DFT results

With HSE06+D3, we obtain for C6H4S4 (No. 14) an a of 13.82 angstrom, a unit-cell edge length b of 4.054 angstrom, a cell length c of 17.91 angstrom, a density of 1.698 g/cc, a mean NN distance of 1.304 angstrom and a lattice angle β of the conventional cell of 127.2 degrees. With vdW-DF-C09, we obtain for SrRuO3 (No. 140) (+2.4% biaxial strain in (100), no Poisson relaxation) a DOS within ~0.2 eV of EF of 0.545 states/eV per atom, a spin polarization near the Fermi level of -18.31 % and a maximum spin magnetic moment on a single atom of 1.155 μB. Measurements on unstrained SrRuO3 (Pnma) find an ordered moment of 1.4 μB (for Ru, neutron powder diffraction). Calculations on In6AlGaAs8 (No. 38) with WC (remark: doubtful: it includes the strain energy of another functional's geometry) yield an enthalpy of formation of -0.25 eV per atom. Calculations on Mn3O (No. 182) with PBEsol+DMFT (remark: not the ground state) yield a calculated electronic band gap of 0.00 eV. With SevenNet-l3i5 (machine-learned potential), we obtain for A15 Nb a mean atomic volume of 18.8 A^3/atom. When Nb (Im-3m) is measured, the volume is 17.98 Å³/atom (diffraction). Calculations on NpFe2Si2 (No. 139) ((001) biaxial strain, ε = +3%) with LDA (VWN) yield a DOS within ~0.2 eV of EF of 2.320 states/eV per atom, a spin polarization near the Fermi level of 73.78 % and a maximum spin magnetic moment on a single atom of 3.082 μB. With DFT-r2SCAN, we obtain for Mn5InAl4 (P4/mmm) a DOS within ~0.2 eV of EF of 0.460 states/eV per atom, a spin polarization near the Fermi level of -34.56 % and a maximum spin magnetic moment on a single atom of 2.834 μB. With vdW-DF2, we obtain for Cd3ZnSTeSe2 (Amm2) a Hill shear modulus of 13.20 GPa, a VRH-averaged elastic modulus E of 35.37 GPa, a VRH Poisson's ratio of 0.340, an isotropic aggregate VP of 3.374 km s⁻¹, a polycrystalline shear wave velocity of 1.660 km s⁻¹ and a Debye temperature (elastic) of 176.2 K.